Task: estimate the r2SCAN meta-GGA result for MnCo4Al5 (P4/m).
Answer: bulk modulus 151 GPa

Task: estimate the r2SCAN meta-GGA result for Ba2CuNbO6 (Fm-3m).
Answer: bulk modulus 150 GPa

Task: estimate the r2SCAN meta-GGA result for CsBiO2 (C2/c).
Answer: bulk modulus 23 GPa

Task: estimate the r2SCAN meta-GGA result for Ca6Sn2O (Fm-3m).
Answer: bulk modulus 44 GPa

Q: What does r²SCAN+rVV10 give for Cs4KAu4Br (P4/mmm)?
A: The bulk modulus is 18 GPa.

Task: estimate the r2SCAN meta-GGA result for Sr5O4 (I4/m).
Answer: bulk modulus 68 GPa

Task: estimate the GGA-PBEsol result for Ti4Au2SiC2 (P63/mmc).
Answer: bulk modulus 172 GPa

Q: What does r2SCAN meta-GGA give for Y3W2SbO12 (P2)?
A: The bulk modulus is 135 GPa.

Task: estimate the r2SCAN meta-GGA result for Zr4Ge3Si (Pmm2).
Answer: bulk modulus 137 GPa

Q: What does r2SCAN meta-GGA give for Ni3PtGa3Al (R3)?
A: The bulk modulus is 172 GPa.

Q: What does r2SCAN meta-GGA give for LaNiGe2 (Cmcm)?
A: The bulk modulus is 101 GPa.

Q: What does r2SCAN meta-GGA give for valentinite (diantimony trioxide)?
A: The bulk modulus is 24 GPa.
In the lab, it shows a bulk modulus of 40 GPa (orthorhombic beta (valentinite), powder, 300 K, synchrotron XRD in diamond anvil cell).

Q: What does r2SCAN meta-GGA give for CuAlGeSiP4 (Pc)?
A: The bulk modulus is 97 GPa.

Task: estimate the r²SCAN+rVV10 result for PbBiTe4 (P-3m1).
Answer: bulk modulus 33 GPa

Q: What does r2SCAN meta-GGA give for Bi2Ge4O11 (P42/m)?
A: The bulk modulus is 34 GPa.

Task: estimate the r2SCAN meta-GGA result for Sr3Ni6As2P4 (Immm).
Answer: bulk modulus 77 GPa

Q: What does r2SCAN meta-GGA give for Bi23RuO37 (P1)?
A: The bulk modulus is 41 GPa.

Task: estimate the r2SCAN meta-GGA result for AgIn5S8 (F-43m).
Answer: bulk modulus 73 GPa

Task: estimate the r2SCAN meta-GGA result for PtTi8As4Te8 (R-3m).
Answer: bulk modulus 69 GPa

Task: estimate the r²SCAN+rVV10 result for Li3BiO3 (R-3).
Answer: bulk modulus 30 GPa

Q: What does r2SCAN meta-GGA give for Mg4B6O13 (I-43m)?
A: The bulk modulus is 183 GPa.

Q: What does r2SCAN meta-GGA give for NaSr14B5N15 (P4/m)?
A: The bulk modulus is 70 GPa.

Q: What does r2SCAN meta-GGA give for CsRbCa2HfNb2O10 (P21)?
A: The bulk modulus is 64 GPa.

Task: estimate the r2SCAN meta-GGA result for TaO2F (tantalum dioxide fluoride) (P3121).
Answer: bulk modulus 122 GPa
When TaO2F (Pm-3m) is measured, the bulk modulus is 36 GPa.